r²SCAN+D3(BJ)+SOC predicts that Pt2Te3 (R-3c) has a density of states within about 0.4 eV of the Fermi level of 0.485 states/eV per atom.

HSE06 predicts that Pd4Ag5 (I4/mmm) (remark: doubtful: it includes the strain energy of another functional's geometry) has a formation energy of -0.1 eV per atom.

LDA predicts that Mn2CoSn (F-43m) (remark: doubtful) has a magnetic moment of 0.8 μB per atom. In the lab, Mn2CoSn (F-43m) shows a saturation moment per atom of 0.745 μB (polycrystal, 5 K, SQUID).

HSE06 predicts that the SrAu3Sn2(001) surface (C2/m) (13.2 Å thick film) has a density of states within about 0.2 eV of the Fermi level of 0.251 states/eV per atom.

rev-vdW-DF2 gives the Rh2Sn(110) surface (Pnma) (10.0 Å thick film) a density of states within about 0.2 eV of the Fermi level of 0.918 states/eV per atom.

MS-PBEl predicts that a substitutional Br impurity at the S site (BrS) (next to 1 Ag, 1 In and 2 Sb) in AgInSbS4 (Imma) (1 out of 16) has a density of states within about 0.4 eV of the Fermi level of 0.295 states/eV per atom.

PET-OMat-S (machine-learned potential) predicts that Co3Pd2Ni3 (R3m) has a shear modulus (Hill average) of 83.36 GPa, a Young's modulus (Hill average) of 217.5 GPa, an elastic constant C11 of 324.4 GPa, an elastic constant C12 of 131.3 GPa, an elastic constant C13 of 104.5 GPa and an elastic constant C33 of 338.1 GPa.

PBEsol gives the (10-10) surface of CdCo2F6 (P-31m) (9.0 Å film) a largest spin moment on one atom of 2.608 μB.

MS-B86bl gives the Au2Cu8Ge(110) surface (C2/m) (9.6 Å thick film) a density of states within about 0.2 eV of the Fermi level of 0.384 states/eV per atom.

HSE06 predicts that the MoNiB2(010) surface (P21/m) (9.1 Å thick film) has a density of states within about 0.2 eV of the Fermi level of 0.207 states/eV per atom.

HSE12+SOC predicts that the MgLaZn2In(100) surface (I-4m2) (8.8 Å thick film) has a work function of 3.6 eV.

r²SCAN gives a neutral P-on-Ni antisite (site 1 of 3) in Ca2Ni4ZnP3 (P-4m2) (30-atom cell) a mean outward shift of the defect site's first shell of neighbours of 0.171 Å and a largest shift of a host atom of 0.360 Å.

r²SCAN+D3(BJ)-ATM gives a substitutional Ge impurity at the N site (GeN) (next to 3 Ga and 1 Sc) in ScIn2Ga3N6 (P3m1) (1 out of 24) (remark: doubtful) a net spin moment of the cell of 0.000 μB and a largest spin moment on one atom of 0.000 μB.

PET-OMAD-S (machine-learned potential) gives In4Al2P2SbAs3 (Pm) a volume of 26 Å³ per atom.

r²SCAN+D3(BJ) gives the Zr4GeC2As(11-20) surface (P-6m2) (5.0 Å thick film) a work function of 3.5 eV.

vdW-DF2 predicts that CrPdAu2 (P4/mmm) has a density of states within about 0.4 eV of the Fermi level of 0.679 states/eV per atom, a spin polarisation near the Fermi level of 77.13 % and a largest spin moment on one atom of 3.556 μB.

r²SCAN+D3(BJ) predicts that a 2D sheet of ZrTeS4 (C2/m) (5-layer-thick film) has a hole mass (harmonic mean over directions) of 0.219 m_e.

PBEsol gives the Ba2Ca7(0001) surface (P-31m) (9.7 Å thick film) a surface energy of 0.5 J/m².

LDA gives yttrium nickelate (Pnma) a magnetic moment of 0.1 μB per atom.

HSE06 predicts that the neutral H interstitial (H_i) in BaAu2Ga2 (I4/mmm) (relative to the pure elements, supercell of 25 atoms) (remark: doubtful: it includes the strain energy of another functional's geometry) has a formation energy of 0.0 eV.

HSE06 predicts that Sn substituting for Sb (site 2 of 2) in Y5ScSb6 (C2/m) (1 in 18) has a density of states within about 0.4 eV of the Fermi level of 0.140 states/eV per atom.

vdW-DF3-opt2 gives the RbH2OF(010) surface (Pnma) (8.3 Å thick film) a calculated band gap of 4.9 eV.

TM gives a substitutional Zr impurity at the Ti site (ZrTi) in orthorhombic perovskite calcium titanium trioxide (1 out of 8) (remark: doubtful: it includes the strain energy of another functional's geometry) a substitution energy of -0.3 eV.

r²SCAN+rVV10 predicts that a substitutional Zr impurity at the Ti site (ZrTi) (site 2 of 2) in Ti4SnPN2 (P-6m2) (1 out of 16) has a density of states within about 0.4 eV of the Fermi level of 0.500 states/eV per atom.

PBEsol predicts that a neutral Pt vacancy (VPt) (site 3 of 3) in La2Pt4Ga3Si (C222) (relative to the pure elements, supercell of 30 atoms) has a formation energy of 2.7 eV.

r²SCAN predicts that double perovskite Ba2YSbO6 (Fm-3m) has a calculated widest gap near the Fermi level of 4.759 eV and a calculated gap between filled and empty levels of 4.759 eV.

r²SCAN predicts that Zn substituting for Li in LiTlSSe (I212121) (6.25% Zn) has a lattice constant a of 5.785 Å, a lattice constant b of 5.929 Å, a lattice constant c of 11.91 Å, a mean distance from the doped site to its 4 nearest neighbours of 2.412 Å and a change in volume per atom of 0.286 %.

HSE06 predicts that Hf3CoSi3 (C2/m) (remark: doubtful: the average over energy may be far from the value at the Fermi level itself, and can even change the other way) has a density of states within about 0.4 eV of the Fermi level of 0.356 states/eV per atom.

r²SCAN+SOC predicts that a neutral Ta vacancy (VTa) (next to 8 Ta) in Ta3W (P4/mmm) (32-atom host supercell, W-rich regime) (remark: doubtful: it includes the strain energy of another functional's geometry) has a formation energy of 2.8 eV.

HSE06 gives the (110) surface of PbCO2Cl (C2/m) (8.3 Å film) a calculated band gap of 4.5 eV.

rVV10 gives CoTeBr (Pmmn) a magnetic moment of 0.0 μB per atom.

r²SCAN gives a substitutional Al impurity at the Ga site (AlGa) (site 1 of 5) in Ba2CuGa7 (C222) (1 out of 21) (remark: doubtful) a density of states within about 0.4 eV of the Fermi level of 0.332 states/eV per atom.